First-principles data

* KGaSnS4 [I-4], -1.5% biaxial strain in the (001) plane: DFT-HSE06 calculated direct band gap 3.632 eV; vs expt.: unstrained KGaSnS4 (cubic, Pa-3): band gap 2.1 eV
* alpha-quartz SiO$_{2}$ [No. 154]: HSE06+BSE E$_{b}$^exc of the direct-exciton ground state 1.150 eV, refractive index n at 589 nm with electron-hole interaction 1.603; vs expt.: exciton binding energy 0.6 eV (α-quartz, single crystal, approximate, absorption edge minus first exciton peak), refractive index 1.544 (quartz, at 589 nm, birefringent)
* TaW3Mo4 [Pmmm], on the lattice of TaNb3Mo4: PET-OMat-S (machine-learned potential) (remark: without LO-TO splitting) highest optical phonon frequency at Γ 234 cm^-1
* CdNaKSe$_{2}$ [No. 119]: PET-OMAD-S (machine-learned potential) (remark: without LO-TO splitting) highest optical phonon frequency at Γ 247 cm^-1
* SrTe [No. 221], in the BaTe lattice: DFT-HSE06 calculated band gap 1.2 eV; vs expt.: unstrained SrTe (Fm-3m): smallest direct gap 3.6 eV (optical spectroscopy)
* SnZnLi$_{2}$S$_{3}$Se [No. 1]: DFT-PBEsol calculated direct band gap 1.939 eV
* B1 ZnO, -0.5% [111] uniaxial strain: HSE06+BSE refractive index n at 589 nm with electron-hole interaction 2.210; vs expt.: unstrained ZnO (P63mc): refractive index 2.1 (at 450 nm)
* Zn$_{2}$Mg$_{2}$S$_{3}$Te [No. 160]: DFT-HSE06 electron effective mass 0.21 m₀
* NiZrSi$_{4}$ [No. 166]: PET-OMat-S (machine-learned potential) average volume per atom 16 A^3/atom
* C2F4 [P21/c], at 2 GPa: r2SCAN+D3(BJ) average volume per atom 11 A^3/atom
* AlS [P63/mmc], at 6 GPa: HSE06+D3 lowest q = 0 optical phonon frequency ν$_{opt}$ (minus sign if imaginary) 49.51 cm^-1
* AgCo7 [P4/mmm]: SevenNet-l3i5 (machine-learned potential) (remark: without LO-TO splitting) highest optical phonon frequency at Γ 286 cm^-1
* Ag$_{3}$Lu$_{2}$Ba [No. 123]: DFT-PBEsol average volume per atom 24 A^3/atom
* Al$_{4}$N$_{3}$P [No. 8]: DFT-PBEsol Debye temperature from elastic constants 744.9 K
* Sr2LuAsO6 [Fm-3m]: mBEEF E$_{f}$ -2.9 eV per atom
* Cu$_{3}$Si [No. 221], in the Cu$_{3}$Ge lattice: DFT-HSE06 (remark: doubtful: the k-mesh, or the interpolation on it, may be too coarse) N(E) within ~0.2 eV of E$_{F}$ 0.241 states/eV per atom, average electron speed at the Fermi level 12.24 10⁵ m/s
* Ga$_{2}$Ti$_{6}$C [No. 123], under uniaxial strain of +2% in the [001] direction, other dimensions fixed: DFT-HSE06 calculated band gap 0.0 eV
* Al$_{2}$BaSe$_{2}$Te$_{2}$ [No. 66], +1% [100] uniaxial strain: DFT-r2SCAN average volume per atom 33 A^3/atom
* SnGa$_{4}$Sb$_{2}$Se [No. 121]: DFT-r2SCAN lowest q = 0 optical phonon frequency ν$_{opt}$ (minus sign if imaginary) 57.38 cm^-1
* Zn$_{4}$SnSSe$_{4}$ [No. 160]: DFT-HSE06 E$_{f}$ -0.7 eV per atom
* PdCo$_{5}$ [No. 164]: PBEsol+SOC net spin moment 1.5 μB/atom
* Al$_{5}$P$_{4}$As [No. 82]: GFN1-xTB (tight binding) average volume per atom 21 A^3/atom
* TlCdCl [No. 129]: HSE12 N(E) within ~0.4 eV of E$_{F}$ 0.108 states/eV per atom
* Cu$_{2}$PtTi [No. 139]: OFR2 N(E) within ~0.2 eV of E$_{F}$ 0.659 states/eV per atom, average electron speed at the Fermi level 3.181 10⁵ m/s